Computed values

Crystal  Symmetry  System  Method  Result  measured
Mn2 P1 Sb1 Se6  R3, no. 146  +2.4% biaxial strain in the (0001) plane  rVV10  cell length a 6.717 Å; lattice parameter c 19.09 Å; D_calc 4.920 g/cm3; nearest-neighbor distance averaged over all atoms 2.471 Å; shortest center-to-vertex distance in the Se coordination polyhedron 2.320 Å; longest Se–X distance (X = first-shell neighbor) 2.775 Å  -
Au2In  P63/mmc  at 10 GPa  r2SCAN meta-GGA  cell length a 4.684 Å; lattice parameter c 5.617 Å; D_calc 15.83 g/cm3; nearest-neighbor distance averaged over all atoms 2.739 Å  -
Ga3 N8 V3  P6̄, no. 174  -  GGA-PBEsol  cell length a 8.137 Å; lattice parameter c 3.135 Å; D_calc 4.378 g/cm3; nearest-neighbor distance averaged over all atoms 1.789 Å; shortest center-to-vertex distance in the V coordination polyhedron 1.731 Å; longest V–X distance (X = first-shell neighbor) 1.864 Å  -
Cu3 La1 Pt2  P6/mmm, no. 191  +0.8% uniaxial strain along [1-100]  r2SCAN meta-GGA  cell length a 5.271 Å; lattice parameter c 4.237 Å; D_calc 11.79 g/cm3; nearest-neighbor distance averaged over all atoms 2.675 Å; shortest center-to-vertex distance in the Pt coordination polyhedron 2.604 Å; longest Pt–X distance (X = first-shell neighbor) 2.610 Å  -
Hf2TiGeSi4  Pm  +1.2% uniaxial strain along [010]  GGA-PBE  cell length a 5.284 Å; lattice parameter b 3.638 Å; lattice parameter c 7.055 Å; D_calc 7.222 g/cm3; nearest-neighbor distance averaged over all atoms 2.516 Å; shortest center-to-vertex distance in the Hf coordination polyhedron 2.706 Å  -
beta-tridymite silica  -  -  GGA-PBE  cell length a 5.279 Å; lattice parameter c 8.616 Å; D_calc 1.919 g/cm3; nearest-neighbor distance averaged over all atoms 1.616 Å; shortest center-to-vertex distance in the Si coordination polyhedron 1.616 Å; longest Si–X distance (X = first-shell neighbor) 1.616 Å  a = 5.01, c = 8.18 Å (α-tridymite, hexagonal cell), density 2.22 g/cm³ (β-tridymite, high-temperature form)
ZrVSe4  Pc  +1.6% biaxial strain in the (001) plane  GGA-PBEsol  cell length a 6.341 Å; lattice parameter b 6.427 Å; lattice parameter c 6.441 Å; D_calc 5.878 g/cm3; nearest-neighbor distance averaged over all atoms 2.539 Å; shortest center-to-vertex distance in the Zr coordination polyhedron 2.567 Å  -
Mo3 O12 W1  Pm, no. 6  -2.4% biaxial strain in the (001) plane  rVV10  cell length a 3.813 Å; lattice parameter b 3.641 Å; D_calc 5.385 g/cm3; nearest-neighbor distance averaged over all atoms 1.779 Å; shortest center-to-vertex distance in the Mo coordination polyhedron 1.688 Å; longest Mo–X distance (X = first-shell neighbor) 2.076 Å  -
Ge2 Hf1 O8 Zr1  I4̄, no. 82  -2% biaxial strain in the (001) plane  GGA-PBE  cell length a 4.801 Å; lattice parameter c 10.84 Å; D_calc 7.216 g/cm3; nearest-neighbor distance averaged over all atoms 1.834 Å; shortest center-to-vertex distance in the Zr coordination polyhedron 2.115 Å; longest Zr–X distance (X = first-shell neighbor) 2.306 Å  -
Hf1 O8 Zr3  P1, no. 1  -1.5% biaxial strain in the (001) plane  GGA-PBE  cell length a 5.102 Å; lattice parameter b 5.152 Å; lattice parameter c 5.434 Å; D_calc 6.830 g/cm3; nearest-neighbor distance averaged over all atoms 2.069 Å; shortest center-to-vertex distance in the Zr coordination polyhedron 2.032 Å  -
CoAuIn2  Cmmm  +1% biaxial strain in the (100) plane  GGA-PBE  cell length a 5.495 Å; lattice parameter b 9.713 Å; lattice parameter c 9.369 Å; D_calc 9.674 g/cm3; nearest-neighbor distance averaged over all atoms 2.760 Å; shortest center-to-vertex distance in the Au coordination polyhedron 2.747 Å  -
Ag2 Nb1 Ta1  Imm2, no. 44  at 3 GPa  GGA-PBEsol  cell length a 2.821 Å; lattice parameter b 5.019 Å; lattice parameter c 9.653 Å; D_calc 11.90 g/cm3; nearest-neighbor distance averaged over all atoms 2.747 Å; average distance from the Nb site to its 10 nearest neighbors 2.839 Å  -
W4SSe6Te  Cm  -0.75% biaxial strain in the (100) plane  r2SCAN+D3(BJ)  cell length a 27.05 Å; lattice parameter b 3.287 Å; lattice parameter c 5.687 Å; D_calc 9.198 g/cm3; nearest-neighbor distance averaged over all atoms 2.510 Å; shortest center-to-vertex distance in the W coordination polyhedron 2.402 Å  -
B2 AuZn  -  at 15 GPa  GGA-PBEsol  cell length a 3.043 Å; D_calc 15.45 g/cm3; nearest-neighbor distance averaged over all atoms 2.636 Å; shortest center-to-vertex distance in the Au coordination polyhedron 2.636 Å; longest Au–X distance (X = first-shell neighbor) 2.636 Å; volumetric strain -8.025 %  AuZn (CsCl type, Pm-3m) at ambient pressure: a = 3.157 Å
Co1 Ge2 O7 Y1  Cmme, no. 67  -  PBE+U  cell length a 7.867 Å; lattice parameter b 13.34 Å; lattice parameter c 4.766 Å  -
PdNiSi2  P21  -1.5% uniaxial strain along [001]  GGA-PBEsol  cell length a 4.513 Å; lattice parameter b 4.865 Å; lattice parameter c 4.595 Å; D_calc 7.289 g/cm3; nearest-neighbor distance averaged over all atoms 2.407 Å; shortest center-to-vertex distance in the Si coordination polyhedron 2.400 Å  -
Hf1 Si2 Ti1  P2₁/m, no. 11  -0.8% biaxial strain in the (001) plane  GGA-PBEsol  cell length a 5.057 Å; lattice parameter b 3.655 Å; lattice parameter c 6.721 Å; D_calc 7.553 g/cm3; nearest-neighbor distance averaged over all atoms 2.503 Å; shortest center-to-vertex distance in the Ti coordination polyhedron 2.571 Å  -
ScNbO4  P-4m2  at 6 GPa  GGA-PBE  cell length a 3.488 Å; lattice parameter c 5.168 Å; D_calc 5.330 g/cm3; nearest-neighbor distance averaged over all atoms 2.009 Å; shortest center-to-vertex distance in the Nb coordination polyhedron 1.972 Å; longest Nb–X distance (X = first-shell neighbor) 1.972 Å  -
manganese arsenide  Pnma, no. 62  -  GGA-PBEsol  cell length a 5.409 Å; lattice parameter b 3.374 Å; lattice parameter c 5.970 Å; D_calc 7.915 g/cm3; nearest-neighbor distance averaged over all atoms 2.335 Å; shortest interatomic distance involving Mn 2.335 Å  MnAs (P63/mmc): density 6.17 g/cm³ (powder, 293 K)
Ca3 La3 Sn2  Pmmm, no. 47  -4.5% biaxial strain in the (001) plane  GGA-PBEsol  cell length a 4.685 Å; lattice parameter b 4.741 Å; lattice parameter c 10.39 Å; D_calc 5.569 g/cm3; nearest-neighbor distance averaged over all atoms 3.333 Å; shortest center-to-vertex distance in the La coordination polyhedron 3.333 Å  -
MgFeV2O6  P1  -  PBE+U  cell length a 5.068 Å; lattice parameter b 5.103 Å; lattice parameter c 5.487 Å  -
BST50  Pm, no. 6  -3% uniaxial strain along [100]  GGA-PBE  cell length a 3.913 Å; lattice parameter b 3.979 Å; lattice parameter c 8.246 Å; D_calc 5.389 g/cm3; nearest-neighbor distance averaged over all atoms 2.074 Å; shortest center-to-vertex distance in the Ti coordination polyhedron 1.815 Å  -
Al2 Ga1 N3  P3m1, no. 156  P3m1 order with 17% unlike pairs  DFT-LDA  cell length a 3.115 Å; lattice parameter c 15.07 Å; D_calc 4.347 g/cm3; nearest-neighbor distance averaged over all atoms 1.894 Å  -
LaLuO3  P3m1  -1% uniaxial strain along [0001]  GGA-PBEsol  cell length a 3.757 Å; lattice parameter c 5.814 Å; D_calc 8.456 g/cm3; nearest-neighbor distance averaged over all atoms 2.267 Å; shortest center-to-vertex distance in the Lu coordination polyhedron 2.134 Å; longest Lu–X distance (X = first-shell neighbor) 2.200 Å  -
Nb1 O5 Ta1  C2/m, no. 12  at 6 GPa  r2SCAN meta-GGA  cell length a 7.611 Å; lattice parameter b 7.665 Å; lattice parameter c 6.782 Å; D_calc 6.221 g/cm3; nearest-neighbor distance averaged over all atoms 1.910 Å; shortest center-to-vertex distance in the O coordination polyhedron 1.873 Å  -
Cd1 O3 Zn2  I4̄m2, no. 119  +0.75% biaxial strain in the (001) plane  GGA-PBEsol  cell length a 3.341 Å; lattice parameter c 14.21 Å; D_calc 6.098 g/cm3; nearest-neighbor distance averaged over all atoms 2.017 Å; shortest center-to-vertex distance in the O coordination polyhedron 1.983 Å; longest O–X distance (X = first-shell neighbor) 2.188 Å  -
copper thiochromite  Fd3̄m, no. 227  at 1.5 GPa  r2SCAN meta-GGA  cell length a 9.784 Å; D_calc 4.195 g/cm3; nearest-neighbor distance averaged over all atoms 2.278 Å  CuCr2S4 (Fd-3m) at ambient pressure: a = 9.82 Å (polycrystal, X-ray diffraction)
Bi1 C2 Ga1 Ti4  P6̄m2, no. 187  +1.5% uniaxial strain along [0001]  GGA-PBE  cell length a 3.180 Å; lattice parameter c 13.82 Å; D_calc 6.781 g/cm3; nearest-neighbor distance averaged over all atoms 2.351 Å; shortest center-to-vertex distance in the Ga coordination polyhedron 2.885 Å; longest Ga–X distance (X = first-shell neighbor) 3.180 Å  -
Se6 Sn2 Ta1  P3̄m1, no. 164  +1% biaxial strain in the (0001) plane  PBE+D3(BJ)  cell length a 3.746 Å; lattice parameter c 18.07 Å; D_calc 6.744 g/cm3; nearest-neighbor distance averaged over all atoms 2.688 Å; shortest center-to-vertex distance in the Se coordination polyhedron 2.653 Å; longest Se–X distance (X = first-shell neighbor) 2.707 Å  -
Al2 N1 P1  R3m, no. 160  +3% biaxial strain in the (0001) plane  GGA-PBEsol  cell length a 3.549 Å; lattice parameter c 17.20 Å; D_calc 2.628 g/cm3; nearest-neighbor distance averaged over all atoms 2.046 Å; shortest center-to-vertex distance in the Al coordination polyhedron 1.899 Å; longest Al–X distance (X = first-shell neighbor) 2.108 Å  -
L12 Pd3Sn  Pm-3m  -  GGA-PBEsol  cell length a 3.976 Å; D_calc 11.57 g/cm3; nearest-neighbor distance averaged over all atoms 2.811 Å; shortest center-to-vertex distance in the Pd coordination polyhedron 2.811 Å; longest Pd–X distance (X = first-shell neighbor) 2.811 Å  a = 3.976 Å (single crystal, powder X-ray diffraction)
Ge1 Sb1 Sc1 Te4  R3m, no. 160  -  rev-vdW-DF2  cell length a 4.186 Å; lattice parameter c 41.46 Å; D_calc 5.935 g/cm3; nearest-neighbor distance averaged over all atoms 2.913 Å; shortest center-to-vertex distance in the Te coordination polyhedron 2.836 Å; longest Te–X distance (X = first-shell neighbor) 3.293 Å  -